{"formula": "Ga2NAs(11-20) surface", "sg": "P3m1, trigonal", "case": "3.6 Å thin film", "xc": "PBEsol+D3(BJ)", "E_vac − E_CBM [eV]": 3.23}
{"formula": "GaAlO3(11-20) surface", "sg": "R-3, rhombohedral", "case": "4.9 Å thin film", "xc": "DFT-PBE", "E_vac − E_CBM [eV]": 4.78}
{"formula": "InGaMgO4(11-20) surface", "sg": "R3m, rhombohedral", "case": "5.0 Å thin film", "xc": "DFT (r2SCAN)", "E_vac − E_CBM [eV]": 3.95}
{"formula": "rubidium germanium trichloride(100) surface", "sg": "P21/m, monoclinic", "case": "5.5 Å thin film", "xc": "SCAN", "E_vac − E_CBM [eV]": 2.33}
{"formula": "Hf2TiS6", "sg": "C2/m, monoclinic", "case": "nanosheet, 1L", "xc": "vdW-DF-cx", "E_vac − E_CBM [eV]": 5.66}
{"formula": "wolframite-type scandium orthotantalate(001) surface", "sg": "P2/c, monoclinic", "case": "10.3 Å thin film", "xc": "DFT-PBE", "E_vac − E_CBM [eV]": 3.38}
{"formula": "magnesium titanium trioxide", "case": "slab model of the (0001) surface, t ≈ 9 Å, outermost Ti atoms replaced with Si", "xc": "hybrid DFT (HSE06)", "E_vac − E_CBM [eV]": 3.27}
{"formula": "gallium mononitride(10-10) surface", "case": "13.9 Å thin film", "xc": "DFT (r2SCAN)", "E_vac − E_CBM [eV]": 4.02, "observed": "electron affinity 4.06 eV ((10-10) face, scanning tunnelling spectroscopy in vacuum)"}
{"formula": "InGa2P2As", "sg": "Cm", "case": "(010) surface, 6.0 Å film", "xc": "DFT (r2SCAN)", "E_vac − E_CBM [eV]": 4.70}
{"formula": "KO3Cl", "case": "slab model of the (010) surface, t ≈ 11 Å, outermost O atoms replaced with S", "xc": "DFT (LDA)", "E_vac − E_CBM [eV]": 3.00}
{"formula": "GeSc2Te4", "sg": "I-4m2", "case": "(100) surface, 8.9 Å film", "xc": "DFT-PBEsol", "E_vac − E_CBM [eV]": 4.18}
{"formula": "HfO2", "case": "(100) film, about 9 Å thick", "xc": "DFT-PBEsol", "E_vac − E_CBM [eV]": 1.84}
{"formula": "In2AlAs3(100) surface", "sg": "I-4m2, tetragonal", "case": "8.5 Å thin film", "xc": "DFT-PBE", "E_vac − E_CBM [eV]": 3.99}
{"formula": "In2Ga2SSe3", "sg": "Cm", "case": "sheet, 2 layers", "xc": "r2SCAN+D3(BJ)", "remark": "doubtful", "E_vac − E_CBM [eV]": 4.63}
{"formula": "manganese disulphide", "sg": "P-1, triclinic", "case": "nanosheet, 2 monolayers", "xc": "DFT (LDA)", "E_vac − E_CBM [eV]": 5.18}
{"formula": "ScGe2SbSe5", "sg": "P3m1, trigonal", "case": "nanosheet, 1L", "xc": "hybrid DFT (HSE06)", "remark": "doubtful", "E_vac − E_CBM [eV]": 5.36}
{"formula": "HInO2(100) surface", "sg": "Pmn21, orthorhombic", "case": "8.3 Å thin film", "xc": "PW91", "E_vac − E_CBM [eV]": 4.61}
{"formula": "Sc4AlN5", "sg": "Immm", "case": "(010) surface, 6.7 Å film", "xc": "DFT (r2SCAN)", "E_vac − E_CBM [eV]": 2.94}
{"formula": "LiNbO3-type magnesium metasilicate(11-20) surface", "case": "9.7 Å thin film", "xc": "DFT (r2SCAN)", "E_vac − E_CBM [eV]": 2.41}
{"formula": "Ti2N2FBr", "sg": "Pmm2, orthorhombic", "case": "nanosheet, 1L", "xc": "LDA+U", "remark": "doubtful", "E_vac − E_CBM [eV]": 5.23}
{"formula": "2H-aluminum monophosphide(11-20) surface", "case": "9.7 Å thin film", "xc": "DFT (LDA)", "E_vac − E_CBM [eV]": 3.95}
{"formula": "WS2", "sg": "P63/mmc", "case": "sheet, 1 layer", "xc": "HSE06@PBE", "E_vac − E_CBM [eV]": 3.34, "observed": "WS2 (R3m): electron affinity 3.62 eV (film, 1 layer, inverse photoemission with UPS)"}
{"formula": "alpha-Sn", "sg": "Fd-3m", "case": "(111) surface, 7.5 Å film, hydrogen-capped", "xc": "DFT-PBEsol", "E_vac − E_CBM [eV]": 4.38}
{"formula": "aluminium nitride(11-20) surface", "case": "4.7 Å thin film", "xc": "DFT-PBEsol", "E_vac − E_CBM [eV]": 3.37, "observed": "AlN (P63mc): electron affinity 1.9 eV"}